CsLiMnTe2 (I-4m2), +1.6% biaxial strain in the (001) plane, other dimensions held / HSEsol (remark: not the ground state) / total magnetic moment per atom 1.00 μB/atom
tetragonal NiAu (P4/nmm), at 8 gigapascals / r2SCAN / total magnetic moment per atom 0.30 μB/atom
cubic FeIr₇ (Fm3̄m), at 20 gigapascals / BEEF-vdW (remark: not the ground state) / total magnetic moment per atom 0.46 μB/atom
SrMn2As2 (P-3m1) / MS0 (remark: not the ground state; doubtful: it relaxed to a cell whose proportions differ from the given one's by over 8%) / total magnetic moment per atom 1.97 μB/atom
hexagonal MnGa₂ (P6/mmm) / HISS / total magnetic moment per atom 0.00 μB/atom
MnFe2Si (Fm-3m), +2.4% shear strain between [110] and [001] / r2SCAN / total magnetic moment per atom 0.75 μB/atom; vs experiment: unstrained MnFe2Si (Fm-3m): saturation moment per atom 0.625 μB (isothermal magnetization at 100 K)
hexagonal TiN (titanium(III) nitride) (P6̄m2) / HSE06 (remark: doubtful) / total magnetic moment per atom 0.47 μB/atom
NiZrO3 (R-3) / r²SCAN+rVV10 / total magnetic moment per atom 0.40 μB/atom